A sheet of BrMoTe4 [P-1] (2 layers) was studied in HSE06@PBE, where its computed smallest direct gap equals 1.398 eV.
A sheet of coccinite (mercury(II) iodide) (3 layers) was studied in HSE06@PBE, where its computed smallest direct gap equals 2.307 eV. In experiments on bulk HgI2 (P42/nmc), the band gap is 2.15 eV (298 K).
The (11-20) surface of Al2O3 [R3m] (4.5 Å film) was studied in HSE06@PBE, where its computed smallest direct gap equals 4.902 eV. As measured, bulk Al2O3 (α (sapphire), R-3c) has a band gap of 8.8 eV.
The (11-20) facet of Al2AsInP2 [P3m1] (8.0 Å film) was studied in revTPSS, where its computed smallest direct gap equals 1.470 eV.
Within HSE06@PBE, BiSb3Se3Te3 [Pm] (remark: doubtful: the step to a band edge, which was taken from another method's bands, may not hold here) is found to have a computed smallest direct gap of 0.243 eV.
A sheet of ordered MoTe1.5S0.5 [Cm] (1 layer) was studied in HSE06@PBE, where its computed smallest direct gap equals 1.583 eV.
Within PBE0, the (11-20) facet of ordered GaP0.6As0.4 [R3m] (4.0 Å film) is found to have a computed smallest direct gap of 3.332 eV. In experiments on GaP0.6As0.4 (alloy, F-43m), the smallest direct gap is 2.16 eV (polycrystal, 1e+17 carriers per cm³, 300 K, electroreflectance).
The (110) facet of lithium metagermanate (Li2GeO3) [Cmc2_1] (9.5 Å film) was studied in HSE06@PBE, where its computed smallest direct gap equals 5.291 eV. Experimentally, bulk Li2GeO3 (Cmc21) has an optical gap of 6.0 eV.
Within HSE06@PBE, the (100) facet of alpha-cadmium sulphate [Pmn2_1] (6.6 Å film) is found to have a computed smallest direct gap of 4.939 eV.
tetragonal zirconium dioxide was studied in GGA-PBE, where its computed smallest direct gap equals 4.170 eV. In the lab, ZrO2 (tetragonal, P42/nmc) shows a smallest direct gap of 5.87 eV (film, nanostructure, 5 nm layers in Al2O3 nanolaminate, Al2O3 absorption subtracted, optical transmission and reflection).
ordered Hf0.5Ti0.5O2 [P2_1/m] was studied in LDA+U, where its computed smallest direct gap equals 3.647 eV.
tungsten disulphide (WS2) [P6_3/mmc] was studied in GGA-PBE, where its computed smallest direct gap equals 1.889 eV. In experiments on WS2 (P63/mmc), the smallest direct gap is 1.97 eV (spectroscopic ellipsometry).
B2 rubidium bromide was studied in PBE+D4, where its computed smallest direct gap equals 4.341 eV. Measurements on RbBr (Fm-3m) find a band gap of 7.2 eV.
Within GGA-PBE, the (100) facet of trirutile magnesium tantalate (4.8 Å film) is found to have a computed smallest direct gap of 3.373 eV. In the lab, bulk MgTa2O6 (P42/mnm) shows a band gap of 4.28 eV (absorption edge in optical transmission).
The (100) facet of ordered Sn0.5Si0.5O2 [Pmn2_1] (4.4 Å film) was studied in DFT-LDA (remark: doubtful: the gap is so narrow that the bands may be crossed or inverted), where its computed smallest direct gap equals 0.089 eV.
Within GGA-PBE, the (110) facet of ordered Sc0.5In0.5N [P4/mmm] (9.1 Å film) (remark: doubtful: the gap is so narrow that the bands may be crossed or inverted) is found to have a computed smallest direct gap of 0.654 eV.